Calculated properties

- VWB4 [Immm]: PBEsol+SOC calculated E_gap 0.00 eV
- Ge5Si3 [R3m]: TPSS calculated E_gap 0.54 eV
- Na2SeO4 [I-42m]: r2SCAN meta-GGA calculated E_gap 4.61 eV
- Sn2PbSi [P3m1], under 1.5 GPa pressure: r2SCAN+SOC calculated E_gap 0.00 eV
- Cd3ZnTe4 [P3m1]: GW (G₀W₀@HSE06) calculated E_gap 1.90 eV
- AuGaTe2 [I-42d]: HSE06 hybrid DFT calculated E_gap 0.27 eV
- BaLaCu2Ge2 [P4mm]: HSE06 hybrid DFT calculated E_gap 0.00 eV
- SrZnAg [P-6m2]: HSE06 hybrid DFT calculated E_gap 0.00 eV
- B3 BeTe, (111) plane strained biaxially by +1.5%: DFT (PBEsol) calculated E_gap 1.78 eV; vs lab value: unstrained BeTe (F-43m): band gap = 2.8 eV (indirect)
- ZnAlPS [R3m], (10-10) plane strained biaxially by -1%: HSE06 hybrid DFT calculated E_gap 2.93 eV
- Cs2KMoCl6 [Fm-3m]: OFR2 calculated E_gap 1.79 eV
- Ga7P2As4Sb [R3m], at the lattice parameters of In7P2As4Sb: HSE06 hybrid DFT calculated E_gap 0.00 eV
- Mg2Cd4S3Se3 [Cm]: GW (G₀W₀@r2SCAN) calculated E_gap 1.41 eV
- SrSn2Te3 [C2/m]: SOGGA calculated E_gap 0.67 eV
- Pt6SiGe3 [C2/m], +1.6% uniaxial strain along [100]: DFT-LDA calculated E_gap 0.00 eV
- In2GaAlO6 [P-6m2], under 20 GPa pressure: HSE06 hybrid DFT calculated E_gap 4.22 eV
- RbLiCdS2 [P3m1], at the lattice parameters of CsLiCdS2: DFT (PBEsol) calculated E_gap 1.40 eV
- CaIn2O4 [Fd-3m], at the lattice parameters of CaY2O4: r2SCAN+D3(BJ) calculated E_gap 2.17 eV; vs lab value: unstrained CaIn2O4 (Pnma): band gap = 3.2 eV (powder, approximate, RuO2-loaded photocatalyst)
- InAu2AsS4 [P1]: evGW0@r2SCAN calculated E_gap 1.89 eV
- CaPt3B [P4mm]: BEEF-vdW calculated E_gap 0.00 eV
- MgSiO3 post-perovskite: r2SCAN meta-GGA calculated E_gap 6.02 eV; vs lab value: MgSiO3 (enstatite, Pbca): band gap = 8.8 eV (300 K, normal-incidence specular reflectance)
- Ir6PbGe5 [R32]: DFT (PBEsol) calculated E_gap 0.00 eV
- PbHg3TeSe3 [Cm]: TASK calculated E_gap 1.55 eV
- Na3BrI2 [I4/mmm]: GW (G₀W₀@r2SCAN) calculated E_gap 6.13 eV
- AuCd [Pnma], at the lattice parameters of AuGa: rMS-RPBEl calculated E_gap 0.00 eV
- ZrAg5 [P-62m]: DFT (PBEsol) calculated E_gap 0.00 eV
- Ta2SiP3 [P-4m2]: r2SCAN meta-GGA calculated E_gap 0.00 eV
- Ga4Al3NAs6 [R3m]: HSE06 hybrid DFT calculated E_gap 0.34 eV
- CaYSbS [R3m]: HSE06 hybrid DFT (remark: doubtful) calculated E_gap 0.20 eV
- GeBi4Te7 [P-3m1], +3% shear deformation between [1-100] and [0001]: GLLB-SC calculated E_gap 1.01 eV; vs lab value: unstrained GeBi4Te7 (layered, alternating Bi2Te3 quintuple and GeBi2Te4 septuple layers, PbBi4Te7 type, P-3m1): band gap = 0.17 eV (single crystal, 23 K, ARPES)
- Y2VCu3 [R-3m], at the lattice parameters of Y2VIr3: HSE06 hybrid DFT calculated E_gap 0.00 eV
- Li2In2SeS3 [C2]: HSE06 hybrid DFT calculated E_gap 3.06 eV